Calculated properties

Calculations on K2Sn2TeSe5 (P1) with MACE-MPA-0 (machine-learned potential) yield an atomic volume of 35 A^3/atom. With HSE06, we obtain for MgPb4S5 (No. 166) (P = 2 GPa) a relative volume change of -3.035 %. With PBEsol, we obtain for Cu3In (No. 139) (remark: without LO-TO splitting) a highest optical phonon frequency at Γ of 215 cm^-1. Calculations on ordered Ba0.5Sr0.5In0.25Ga0.75Al (No. 107) with r2SCAN+D3(BJ)+SOC (remark: doubtful: it includes the strain energy of another functional's geometry) yield a formation enthalpy of -0.4 eV per atom. With HSE06+BSE, we obtain for ordered Sn0.75Si0.25O2 (No. 143) a ground-state direct-exciton binding energy of 1.312 eV, an excitation energy of the lowest-lying bright excitonic state of 3.159 eV and a n(589 nm) with excitonic effects of 1.714. Calculations on Al3NiPtRu (No. 99) with HSE06 (remark: doubtful: it includes the strain energy of another functional's geometry) yield a formation enthalpy of -1.0 eV per atom. Calculations on AgAuGa2Se4 (I-4) with HISS yield a calculated bandgap energy of 1.3 eV. Calculations on Na2PbS2 (P-3m1) with PET-MAD-S 1.6 (machine-learned potential) yield a lowest zone-center optical phonon frequency (negative if imaginary) of 46.95 cm^-1. Calculations on ordered Cd3BeSe2.5Te1.5 (No. 156) with r2SCAN yield an atomic volume of 28 A^3/atom. With LDA, we obtain for RbKPdBr2Cl2 (P2/m) a formation enthalpy of -1.5 eV per atom. Calculations on ordered WS1.25Se0.75 (No. 156) (P = 0.5 GPa) with CHGNet 0.3.0+D3(BJ) (machine-learned potential) yield a lowest zone-center optical phonon frequency (negative if imaginary) of 12.47 cm^-1. Calculations on PdF4 (Fdd2) (+1.6% biaxial strain in the (001) plane) with mTASK yield a calculated bandgap energy of 1.6 eV. With vdW-DF-cx, we obtain for HfInSn (No. 63) (remark: doubtful: it includes the strain energy of another functional's geometry) a formation enthalpy of -0.3 eV per atom. Calculations on BeHf (No. 63) with PBEsol yield an electronic density of states near the Fermi level (within about 0.2 eV) of 1.171 states/eV per atom, a ⟨vF⟩ of 2.864 10⁵ m/s, a directionally averaged bare plasma frequency of 4.743 eV and a ρ × λ (directional average) of 7.690 10⁻¹⁶ Ω m². Calculations on CrMn2Ni (No. 123) (+1.5% strain applied along the [100] axis) with MEAM (force field) yield a lowest zone-center optical phonon frequency (negative if imaginary) of 167.0 cm^-1. Calculations on Ca2O6PbW (No. 12) with PBEsol (remark: doubtful: the cell and its end members may not have kept one structure) yield an alloy formation enthalpy from the C2/m parent compounds Ca3WO6 and Pb3WO6 of 54.31 meV/atom. Calculations on HgGeF6 (R-3) with PET-MAD-S 1.6 (machine-learned potential) yield an atomic volume of 13 A^3/atom. Calculations on Pd3In (Pm-3m) (-1.5% biaxial strain in the (111) plane) with r2SCAN yield a lowest zone-center optical phonon frequency (negative if imaginary) of 119.6 cm^-1. Calculations on ordered Hf0.2Zr0.8S0.6Se1.4 (No. 156) (+2% strain applied along the [11-20] axis) with r2SCAN+D3(BJ) yield a cell parameter a of 3.753 angstrom, a unit-cell parameter c of 30.28 angstrom, a density of 5.297 g cm⁻³, an average nearest-neighbor distance of 2.629 angstrom, a min. Hf–1NN distance of 2.661 angstrom and a largest Hf–ligand distance in the first coordination shell of 2.679 angstrom. Calculations on Cu2S3Si (No. 36) (+1% strain applied along the [100] axis) with B3LYP yield a calculated lowest direct bandgap of 2.931 eV, an E_strained − E_unstrained of 0.520 meV/atom and an axial stress under uniaxial loading (tensile positive) of 0.882 GPa. In the lab, unstrained Cu2S3Si (Cc) shows a band gap of 2.56 eV (powder). Calculations on L12 Ir3Ti (No. 221) (P = 20 GPa) with r2SCAN yield an electronic density of states near the Fermi level (within about 0.2 eV) of 0.589 states/eV per atom and a ⟨vF⟩ of 5.325 10⁵ m/s. With HSE06, we obtain for Al3Ru4Sn (No. 47) an atomic volume of 14 A^3/atom. With rVV10, we obtain for MnMo2S2Se4 (No. 156) (remark: not the ground state; without LO-TO splitting) a highest optical phonon frequency at Γ of 333 cm^-1. With r2SCAN, we obtain for AlAuS2 (No. 166) a me* of 0.32 m₀.